DFT results

Calculations on K2NaGaI4 (space group P2/m) with DFT (PBEsol) yield a compression modulus of 15 GPa.
With DFT (r2SCAN), we obtain for Cu2MgSiS4 (space group I-42m) a compression modulus of 82 GPa.
With DFT (PBEsol), we obtain for ordered Nb0.5Ta0.5Mo2 (space group Cmmm) a compression modulus of 254 GPa.
With DFT (PBEsol), we obtain for YHf2B6 (space group P6/mmm) a compression modulus of 232 GPa.
With rev-vdW-DF2, we obtain for Li2IrSb (space group F-43m) a compression modulus of 95 GPa.
Calculations on YScIn2N4 (space group Cmmm) with DFT (PBEsol) yield a compression modulus of 180 GPa.
Calculations on SrCa2Zn2 (space group Cmmm) with DFT (PBEsol) yield a compression modulus of 26 GPa.
Calculations on ordered RuGa0.5Al0.5 (space group P4/mmm) with PET-OMAD-S (machine-learned potential) yield a compression modulus of 207 GPa.
Calculations on Ba3Sr2CaF6 (space group C2/m) with DFT (PBEsol) yield a compression modulus of 38 GPa.
With HISS+SOC, we obtain for RbCaSbBr6 (space group P312) a compression modulus of 11 GPa.
Calculations on Zr3Ru2NbN6 (space group P3m1) with DFT (PBEsol) yield a compression modulus of 297 GPa.
With DFT (PBEsol), we obtain for Cs3RbAuBr3 (space group Amm2) a compression modulus of 12 GPa.
Calculations on ZrMoV4 (space group F-43m) with DFT (PBEsol) yield a compression modulus of 189 GPa.
With rVV10, we obtain for KSnHI2 (space group P21/m) a compression modulus of 13 GPa.
Calculations on ordered WSi0.5Ge0.5 (space group P2/m) with DFT (PBEsol) yield a compression modulus of 216 GPa.
With DFT (PBEsol), we obtain for Ba4HfSnO8 (space group Cmmm) a compression modulus of 116 GPa.
With CAM-B3LYP, we obtain for MgCdZn2Se3S (space group Cm) a compression modulus of 60 GPa.
With DFT (PBEsol), we obtain for Zr2Ni2AlSb (space group I-42d) a compression modulus of 135 GPa.
Calculations on CsAgC2 (space group P4/mmm) with DFT (PBEsol) yield a compression modulus of 27 GPa.
With DFT (PBEsol), we obtain for MgYAlSn2 (space group P3m1) a compression modulus of 57 GPa.
With PET-OMat-S (machine-learned potential), we obtain for CaLaPdGa (space group F-43m) a compression modulus of 52 GPa.
With PET-OMAD-S (machine-learned potential), we obtain for Ge5SSe3Te (space group R3m) a compression modulus of 43 GPa.
Calculations on Cu4Mg2SiGeS8 (space group Pm) with DFT (PBEsol) yield a compression modulus of 80 GPa.
Calculations on WMoSiGe3 (space group Cm) with MACE-MPA-0 (machine-learned potential) yield a compression modulus of 180 GPa.
Calculations on Cs2K2OIBr (space group I4mm) with MACE-MPA-0 (machine-learned potential) yield a compression modulus of 11 GPa.
Calculations on Ba2Cd3Ge (space group R-3m) with PET-MAD-S 1.6 (machine-learned potential) yield a compression modulus of 36 GPa.
In experiments on InPO4 (Cmcm), the bulk modulus is 97 GPa (powder, synchrotron XRD in a diamond anvil cell). With B3LYP, we obtain for InPO4 (space group F-43m) a compression modulus of 96 GPa.
Calculations on Cs2TaSI5 (space group I4mm) with DFT (PBEsol) yield a compression modulus of 11 GPa.
With rVV10, we obtain for Sn2PbGeSe2Te2 (space group Pm) a compression modulus of 26 GPa.
Calculations on Pt3TeSOSe3 (space group Cm) with rVV10 yield a compression modulus of 47 GPa.
Calculations on Zn3Se2Te (space group C222) with DFT (PBEsol) yield a compression modulus of 66 GPa.
Calculations on ZrTa2Ru6In3 (space group Cmmm) with DFT (PBEsol) yield a compression modulus of 215 GPa.